Computed values

Within MACE-MPA-0 (machine-learned potential), Hf2CGe in R3m is found to have an incompressibility of 158 GPa.
Within r²SCAN+D3(BJ), Mg2BiPO6 in Cmcm is found to have a calculated band gap Eg of 4.30 eV.
CuRh2V in #40 (on the lattice of VRh2Pt) was studied in GGA-PBEsol, where its density of states N(E) averaged over approximately EF ± 0.2 eV equals 0.604 states/eV per atom.
K2SiCl6 in Fm-3m was studied in MS2, where its ΔEf equals -1.63 eV/atom.
Within rVV10, ordered In0.5Al0.5Cl3 in #5 (+1% biaxial strain in the (001) plane) (remark: without LO-TO splitting) is found to have an ω_max(Γ) of 344 cm^-1.
WVC2 in Amm2 was studied in GGA-PBEsol, where its incompressibility equals 350 GPa.
Mn2N in P63/mmc was studied in HSE06 hybrid DFT, where its density of states N(E) averaged over approximately EF ± 0.2 eV equals 0.468 states/eV per atom, its Hill shear modulus equals 216.8 GPa, its E_Hill equals 529.9 GPa, its elastic stiffness coefficient c11 equals 582.0 GPa, its elastic stiffness coefficient c12 equals 157.0 GPa and its elastic stiffness coefficient c13 equals 164.6 GPa.
Within GGA-PBEsol, Cd2SrRb2S4 in #12 (+2% biaxial strain in the (001) plane) is found to have a strain energy per atom of 4.403 meV per atom and an avg. in-plane stress (+ = tension) of 1.227 GPa.
Al3ZnSc2 in #25 was studied in GAM, where its calculated band gap Eg equals 0.00 eV.
ZnPbSe2 in #8 was studied in PET-OMAD-S (machine-learned potential), where its ΔEf equals -0.46 eV/atom.
Within GGA-PBEsol, TiCsFrCl6 in #216 is found to have a Hill shear modulus of 5.82 GPa, an E_Hill of 14.94 GPa, a highest Γ-point phonon frequency of the simulation cell of 325.5 cm^-1, an energy of mixing ΔE_mix (reference states: Fr2TiCl6 and Cs2TiCl6, both in space group Fm-3m) of 0.549 meV per atom, a Poisson's ratio νH in the Hill approximation of 0.284 and a speed of sound (longitudinal, polycrystalline) of 2.256 km s⁻¹.
Within SCAN, Ta3W5 in Cmmm is found to have a density of states N(E) averaged over approximately EF ± 0.2 eV of 0.436 states/eV per atom.
GaN in #136 was studied in PET-OMAD-S (machine-learned potential), where its Hill shear modulus equals 83.32 GPa, its E_Hill equals 214.7 GPa, its ΔE relative to the WZ phase equals 58.47 meV per atom, its Poisson's ratio νH in the Hill approximation equals 0.288, its empirically estimated Vickers hardness equals 12.58 GPa and its speed of sound (longitudinal, polycrystalline) equals 6.931 km s⁻¹. In experiments on GaN (P63mc), the shear modulus is 118 GPa, the Poisson's ratio is 0.255 (isotropic average of measured elastic constants) and the longitudinal speed of sound is 7.799 km/s (single crystal, average of measured single-crystal elastic constants). In experiments on GaN (phase not stated), the Vickers hardness is 10.8 GPa (single crystal, 298 K, 0.5 N load). In experiments on GaN (wurtzite, P63mc), the Young's modulus is 287 GPa.
Within SG4, Al9WNbTi in #42 is found to have a density of states N(E) averaged over approximately EF ± 0.4 eV of 0.238 states/eV per atom.
Within DD-r²SCANH, LiBTiO4 in #82 is found to have a calculated minimum direct band gap of 7.253 eV.
RbLi5Bi2 in P3m1 was studied in PBEsol+D3(BJ), where its mean atomic volume equals 24.7 Å^3/atom.
Within rVV10, BaAs2O4 in #166 (remark: doubtful: two programs disagree under rVV10) is found to have a wavenumber of the lowest-lying optical phonon at the Brillouin zone centre (negative if imaginary) of -74.01 cm^-1.
Al3Rh2 in P-3m1 was studied in HSE06 hybrid DFT, where its ΔEf equals -1.01 eV/atom.
Within PBEsol0, ZrTlLiF6 in #149 (-3% biaxial strain in the (0001) plane) is found to have a calculated minimum direct band gap of 7.476 eV.
Within MACE-MPA-0 (machine-learned potential), Sc2In2AlN5 in R-3m is found to have an incompressibility of 198 GPa.
Within DD-r²SCANH, SnBaLi2O4 in #121 (on the lattice of Li2BaGeO4) is found to have a calculated minimum direct band gap of 5.777 eV.
Within r2SCAN meta-GGA, AuSrP in #63 is found to have a length of lattice vector a of 4.347 Å, a unit cell dimension b of 7.523 Å, a c lattice constant of 8.490 Å, a D_calc of 7.550 g/cm³, a nearest-neighbor distance averaged over all atoms of 2.767 Å and an average distance d_avg from Sr to the 12 nearest atoms of 3.286 Å.
Within r²SCAN+SOC, PtLaP in #187 is found to have a ΔEf of -1.53 eV/atom.
Within HSE03, V4N2AsSb in P-6m2 is found to have a density of states N(E) averaged over approximately EF ± 0.2 eV of 0.649 states/eV per atom.
Within HISS+SOC, NaHClBr in Cm (+1.5% biaxial strain in the (100) plane) is found to have a calculated minimum direct band gap of 6.264 eV.
LiTiNO in Pmmn was studied in GGA-PBEsol (remark: without LO-TO splitting), where its ω_max(Γ) equals 638 cm^-1.
Within HSE06 hybrid DFT, RhKTe2 in #164 is found to have a wavenumber of the lowest-lying optical phonon at the Brillouin zone centre (negative if imaginary) of 88.24 cm^-1.
Within r2SCAN meta-GGA, ZrHf2Se4S2 in #8 is found to have an average distance d_avg from S to the 3 nearest atoms of 2.553 Å and an average distance d_avg from Se to the 3 nearest atoms of 2.667 Å.
Within GGA-PBEsol, SrNa4P2 in #166 (remark: doubtful) is found to have an ε∞ (isotropic average) of 8.202 and an isotropically averaged refractive index n(λ → ∞) of 2.864.
ZnAgNO4 in #82 was studied in GGA-PBEsol, where its wavenumber of the lowest-lying optical phonon at the Brillouin zone centre (negative if imaginary) equals 50.08 cm^-1.
V2Ba2Se2OF2 in #139 (+1.5% uniaxial strain along [100]) was studied in r²SCAN+D3(BJ) (remark: not the ground state), where its max. atomic spin moment ms equals 2.372 μ_B, its strain energy per atom equals 1.656 meV per atom and its uniaxial stress σ (positive in tension) equals 1.845 GPa.
ScSi2 in #63 was studied in HSE06 hybrid DFT, where its ΔEf equals -0.53 eV/atom.